First-principles data

Q: What does PBE give for Ga₂LuAlO₆ (#146)?
A: The lattice constant a is 5.186 Å, the lattice constant c is 13.58 Å, the density is 6.889 g/cm³ and the mean distance to the nearest neighbour is 1.958 Å.

Q: What does PBEsol give for LiNbO3-type LiTaO₃ (-1.2% equibiaxial strain in (112̄0))?
A: The lattice constant a is 5.107 Å, the lattice constant c is 13.61 Å, the density is 7.571 g/cm³, the mean distance to the nearest neighbour is 1.937 Å, the shortest distance from Li to its first shell of neighbours is 2.008 Å and the longest distance from Li to its first shell of neighbours is 2.288 Å.
In experiments on unstrained LiTaO3 (3m, R3c), the density is 7.45 g/cm³ (single crystal). In experiments on unstrained LiTaO3 (R3c), a = 5.153, c = 13.767 Å (powder XRD).